First-principles data

## TlYSe2 in I4/mcm
SCAN results
calculated bandgap energy: 1.67 eV

## cesium hexachloroplumbate(IV) in Fm$\bar{3}$m, #225
PBEsol+D3(BJ) results
calculated bandgap energy: 1.26 eV

## carobbiite (potassium fluoride)
HSE06@PBE results
calculated bandgap energy: 8.45 eV
lab value: optical gap = 9.8 eV (lowest absorption peak)

## germanium disulfide-II
HSE06@PBE results
calculated bandgap energy: 3.49 eV
lab value: GeS2 (phase not stated): band gap = 3.4 eV